Calculated properties

We ran GFN1-xTB (tight binding) on SnSi6Ge7 [C2] and found that its bulk modulus is 76 GPa.
We ran rVV10 on PdPtSe4O10 [P-1] and found that its bulk modulus is 28 GPa.
We ran PET-OMAD-S (machine-learned potential) on SnSiGe4N8 [C2/m] and found that its bulk modulus is 224 GPa.
We ran PET-OMAD-S (machine-learned potential) on Mg2SnSiN4 [Pc] and found that its bulk modulus is 145 GPa.
We ran WC on delta-HfN and found that its bulk modulus is 286 GPa. Measurements on it find a bulk modulus of 260 GPa.
When MgSiAsP [I2_12_12_1] is calculated with r2SCAN+rVV10, the bulk modulus is 73 GPa.
When Cd12Se9Te2S [Cm] is calculated with PET-OMat-S (machine-learned potential), the bulk modulus is 43 GPa.
We ran SevenNet-l3i5 (machine-learned potential) on Hf2VRe3 [P6_3/mmc] and found that its bulk modulus is 231 GPa.